Computed values

formula & space group & system & functional & remark & result & expt. \\
\hline
6H-cadmium(II) iodide & P3m1, No. 156 & - & PBE+D3 & - & V/N 36.2 A^3/atom & CdI2 (R-3m): volume = 35.47 Å³/atom (diffraction) \\
Tl$_{2}$MnCoBr$_{6}$ & P$\bar{3}$m1, No. 164 & - & PET-OMat-S (machine-learned potential) & - & formation energy per atom -0.81 eV/atom & - \\
Li$_{2}$CaTa$_{2}$O$_{7}$ & I4/mmm, No. 139 & - & DFT (PBEsol) & - & effective mass of electrons 0.41 mₑ & - \\
indium bismuthide & P4/nmm, No. 129 & - & r²SCAN+D3(BJ) & doubtful: the k-mesh, or the interpolation on it, may be too coarse & mean magnitude of the group velocity on the Fermi surface 6.631 10⁵ m/s & - \\
Zr$_{3}$CrN$_{4}$ & C2/m, No. 12 & under an applied pressure of 10 GPa & HSE06 hybrid DFT & - & calculated bandgap 0.00 eV & - \\
Pb$_{2}$TiHfO$_{6}$ & P4/mmm, No. 123 & under an applied pressure of 4 GPa & r2SCAN meta-GGA & - & calculated bandgap 2.01 eV & - \\
Sr$_{2}$HfZrO$_{6}$ & Fm$\bar{3}$m, No. 225 & - & DFT (PBE) & without LO-TO splitting & top zone-centre optical mode 828 cm⁻¹ & - \\
bcc molybdenum & - & - & DFT (PBE) & - & bulk modulus K 259 GPa & bulk modulus = 261.2 GPa (bcc, polycrystal, 293 K) \\